Calculated properties

When Al₃AuLa (space group I4mm) (at p = 6 GPa) is calculated with BLYP, the volume is 20.8 Å³ per atom.
Experimentally, In2HgSe4 (I-4) has a volume of 28.00 Å³/atom (diffraction). When defect chalcopyrite In₂HgSe₄ is calculated with PET-MAD-S 1.6+D3(BJ) (machine-learned potential), the volume is 28.6 Å³ per atom.
In the lab, TaO2 (I41/a) at ambient pressure shows a volume of 11.31 Å³/atom (diffraction). When rutile-type TaO₂ (at p = 3 GPa) is calculated with MACE-MPA-0 (machine-learned potential), the volume is 11.8 Å³ per atom.
We ran GFN1-xTB (tight binding) on ordered Si₀.₅Ge₀.₅ (space group P3m1) (under biaxial strain of +0.75% in the (0001) plane) and found that its volume is 23.4 Å³ per atom.
We ran PET-MAD-S 1.6 (machine-learned potential) on PbHgAuAs₂ (space group Cm) and found that its volume is 24.8 Å³ per atom.
When Li₂GeMoS₆ (space group R3̄) is calculated with PET-MAD-S 1.6 (machine-learned potential), the volume is 17.6 Å³ per atom.
We ran r2SCAN meta-GGA on CdZnNI (space group R3m) and found that its volume is 18.9 Å³ per atom.
When NbHf₂N₃ (space group I4/mmm) is calculated with r2SCAN meta-GGA, the volume is 11.3 Å³ per atom.
We ran DFT (PBE) on Ga₁₂NiDy₂ (space group P4/nbm) and found that its volume is 18.5 Å³ per atom.
When ordered MgS₀.₅Te₀.₅ (space group P3m1) is calculated with PET-OMAD-S (machine-learned potential), the volume is 27.5 Å³ per atom.
We ran DFT (PBEsol) on ordered Ge₀.₇₅Si₀.₂₅ (space group R3̄m) and found that its volume is 22.0 Å³ per atom.
We ran MACE-MPA-0 (machine-learned potential) on Ba2BiTaO6 (space group R-3) (-1% uniaxial strain along [1-100]) (remark: doubtful: the cells may differ in a second way, such as a distortion that only some of them made, so their differences needn't come from the stated change) and found that its volume is 16.3 Å³ per atom.
In the lab, VTaO5 (Pnma) shows a volume of 16.19 Å³/atom (diffraction). We ran SevenNet-l3i5+D3(BJ) (machine-learned potential) on VTaO₅ (space group P2/m) and found that its volume is 12.8 Å³ per atom.
When Ge4SSeTe2 (space group Pm) is calculated with rev-vdW-DF2, the volume is 25.5 Å³ per atom.
When ordered Cs₀.₇₅Rb₀.₂₅Cl (space group I4/mmm) is calculated with DFT (PBE), the volume is 36.0 Å³ per atom.
We ran PET-OMat-S (machine-learned potential) on ordered MnSe₀.₅Te₀.₅ (space group P3m1) (remark: not the ground state) and found that its volume is 29.0 Å³ per atom.
We ran DFT (PBEsol) on SnHfZn₂O₆ (space group R3) and found that its volume is 11.4 Å³ per atom.
When SnPbSSe (space group R3m) (under biaxial strain of +0.8% in the (0001) plane) is calculated with DFT-LDA, the volume is 25.9 Å³ per atom.
When LaCoPS (space group P4/nmm) is calculated with DFT (PBEsol), the volume is 17.5 Å³ per atom.
When Cd₂ZnF₂Br₄ (space group Pmmm) is calculated with r2SCAN meta-GGA, the volume is 28.8 Å³ per atom.
We ran DFT (PBE) on HfMoCN (space group P3m1) and found that its volume is 11.2 Å³ per atom.
When BaCaHf2O6 (space group P4/mmm) is calculated with DFT-LDA, the volume is 13.5 Å³ per atom.
We ran DFT (PBE) on ZnNaAs (space group P4/nmm) (under biaxial strain of +1.5% in the (001) plane) and found that its volume is 21.3 Å³ per atom.
We ran rigid-ion Morse (force field) on Ti₂CoZnCa₆O₁₂ (space group R32) and found that its volume is 12.1 Å³ per atom.